Calculated properties

Task: estimate the PBE+D3(BJ) result for Na2La2SbCl5 (I4/mmm) (at 4 GPa).
Answer: volume 28.9 Å³/atom

Task: estimate the GGA-PBEsol result for Pt7Li (Fm-3m).
Answer: density 19.56 g/cm³, mean distance to the nearest neighbour 2.741 Å, lattice constant a 7.753 Å and mean distance from the Li site to its 12 nearest neighbours 2.741 Å
When it is measured, a = 7.725 Å (diffraction).

Task: estimate the GGA-PBE result for Al2NP (P3m1).
Answer: bulk modulus 111 GPa

Task: estimate the GGA-PBEsol result for rhombohedral Sb (R-3m) (+2% uniaxial strain along [11-20]).
Answer: lattice constant a 4.326 Å, lattice constant c 10.97 Å, density 6.732 g/cm³, mean distance to the nearest neighbour 2.919 Å, shortest distance from Sb to its first shell of neighbours 2.919 Å and longest distance from Sb to its first shell of neighbours 3.305 Å
Experimentally, unstrained Sb (hexagonal, R-3m) has a density of 6.69 g/cm³ (293 K). Experimentally, unstrained Sb (rhombohedral, R-3m) has a = 4.31, c = 11.25 Å.

Task: estimate the r²SCAN result for ThRu2Ge2 (I4/mmm) (+1.6% uniaxial strain along [110], other dimensions held) (remark: without LO-TO splitting).
Answer: highest zone-center phonon frequency 278 cm-1

Task: estimate the HSE result for SiO2 (I41/amd) (at 9 GPa).
Answer: theoretical band gap 8.68 eV
When SiO2 (α-quartz, P3121) at ambient pressure is measured, the band gap is 8.9 eV.

Q: What does PET-OMat-S (machine-learned potential) give for TiVO4 (I-4m2) (+3.6% uniaxial strain along [001])?
A: The volume is 11.8 Å³/atom.

Q: What does GGA-PBE give for SrTi2HfO6 (P4/mmm) (remark: doubtful: it includes the strain energy of another functional's geometry)?
A: The formation energy is -2.72 eV/atom.

Q: What does r2SCAN+D3(BJ) give for Ga5AlAs6 (C222) (remark: doubtful: it includes the strain energy of another functional's geometry)?
A: The formation energy is -0.45 eV/atom.

Task: estimate the SevenNet-0 (machine-learned potential) result for Sr2HfSnO6 (P4/m) (-0.8% uniaxial strain along [100]).
Answer: energy relative to the unstrained cell 0.511 meV/atom and uniaxial stress, positive in tension -1.471 GPa

Task: estimate the GGA-PBE result for a free-standing 2D crystal of Ge2SSe.
Answer: electron affinity 3.58 eV

Q: What does GGA-PBE give for CdZn2S3 (Imm2) (+1% biaxial strain in the (100) plane)?
A: The static dielectric constant is 10.0.

Q: What does GGA-PBEsol give for a sheet of HfSn2Se6 (+1.5% biaxial strain in its plane)?
A: The energy relative to the unstrained cell is 4.018 meV/atom and the mean in-plane stress, positive in tension is 1.084 N/m.

Q: What does GW (G₀W₀@PBE) give for rutile SnO2 (P42/mnm)?
A: The theoretical band gap is 1.91 eV.
In the lab, it shows a band gap of 3.54 eV (rutile, 298 K, direct).

Q: What does GGA-PBE give for NaSb3O9 (P6/mmm) (+2% biaxial strain in the (0001) plane, other dimensions held)?
A: The mean distance to the nearest neighbour is 2.053 Å, the shortest distance from Na to its first shell of neighbours is 2.665 Å and the longest distance from Na to its first shell of neighbours is 2.665 Å.

Q: What does TPSS give for BiNbO4 (I-4m2) (at 5 GPa)?
A: The volume is 15.7 Å³/atom.
In experiments on BiNbO4 (P-1) at ambient pressure, the volume is 13.55 Å³/atom (diffraction).

Q: What does DFT-LDA give for InTe (P-6m2)?
A: The lowest optical phonon at the zone centre (negative if imaginary) is 17.77 cm⁻¹.

Q: What does GGA-PBE give for PdAuPb8 (C222)?
A: The density is 11.05 g/cm³, the mean distance to the nearest neighbour is 2.942 Å, the lattice constant a is 6.883 Å, the lattice constant b is 12.37 Å, the lattice constant c is 6.919 Å and the mean distance from the Pb site to its 4 nearest neighbours is 3.154 Å.

Q: What does GGA-PBEsol give for Ti4C3 (R-3m) (+3% biaxial strain in the (10-10) plane, other dimensions held)?
A: The density of states within about 0.2 eV of the Fermi level is 0.800 states/eV per atom and the mean in-plane stress, positive in tension is 10.21 GPa.

Task: estimate the PET-OMat-S (machine-learned potential) result for hcp Ru (-1.6% biaxial strain in the (10-10) plane) (remark: without LO-TO splitting).
Answer: highest zone-center phonon frequency 273 cm-1

Task: estimate the WC result for W3MoO12 (Pmm2).
Answer: volume 13.9 Å³/atom

Task: estimate the PET-MAD-S 1.6 (machine-learned potential) result for Ir4ZnAlB4 (C2/m) (remark: doubtful: it relaxed to a cell whose proportions differ from the given one's by over 8%).
Answer: formation energy -0.43 eV/atom

Task: estimate the WC result for TiHfSi2 (Pmmm).
Answer: density of states within about 0.2 eV of the Fermi level 0.479 states/eV per atom and mean Fermi velocity 4.809 10⁵ m/s

Q: What does PBEsol+D3(BJ) give for RbCaInP2 (P-4m2)?
A: The volume is 31.6 Å³/atom.

Task: estimate the PET-OMat-S (machine-learned potential) result for Pt3CoSi4 (Pm) (remark: without LO-TO splitting).
Answer: highest zone-center phonon frequency 441 cm-1

Task: estimate the GGA-PBE result for BaSrMgReO6 (F-43m) (+1.5% uniaxial strain along [001], other dimensions held).
Answer: density of states within about 0.2 eV of the Fermi level 0.394 states/eV per atom, spin polarisation near the Fermi level 80.03 %, largest spin moment on one atom 0.733 μB, energy relative to the unstrained cell 1.572 meV/atom and uniaxial stress, positive in tension 2.859 GPa

Q: What does r²SCAN give for Ni2Sn2O7 (Fd-3m)?
A: The largest spin moment on one atom is 1.110 μB.

Task: estimate the HSE06@PBE result for Li16Nb2N8O (R-3) (-1.6% biaxial strain in the (0001) plane).
Answer: theoretical band gap 4.61 eV

Task: estimate the GGA-PBEsol result for Nb4Ir3P8 (P-4m2) (remark: doubtful: it includes the strain energy of another functional's geometry).
Answer: formation energy -0.53 eV/atom

Task: estimate the GLLB-SC result for Si2COS (Cc).
Answer: theoretical band gap 4.66 eV

Task: estimate the SCAN result for alpha-Sn (Fd-3m).
Answer: volume 34.9 Å³/atom
When it is measured, the volume is 34.19 Å³/atom (diffraction).

Q: What does GGA-PBEsol give for Ba2TiSnO6 (P4/mmm) (-1% biaxial strain in the (100) plane)?
A: The lattice constant c is 4.027 Å, the density is 6.797 g/cm³, the mean distance to the nearest neighbour is 2.151 Å, the shortest distance from O to its first shell of neighbours is 1.960 Å, the longest distance from O to its first shell of neighbours is 2.077 Å and the strain normal to the (100) plane is 0.618 %.